SevenNet-l3i5 (machine-learned potential) run on RbScRu2O6 in P4/mmm (remark: without LO-TO splitting) finished: top optical phonon = 839 cm⁻¹
DFT-PBE run on SrRuO3 (monostrontium ruthenate) in I4/mcm, under uniaxial strain of +3% in the [110] direction finished: density of states within about 0.2 eV of the Fermi level = 0.493 states/eV per atom, spin polarisation near the Fermi level = -31.05 %, largest spin moment on one atom = 1.280 μB, energy relative to the unstrained cell = 7.305 meV/atom, uniaxial stress, positive in tension = 6.078 GPa [experiment: unstrained SrRuO3 (Pnma): ordered moment = 1.4 μB (for Ru, neutron powder diffraction)]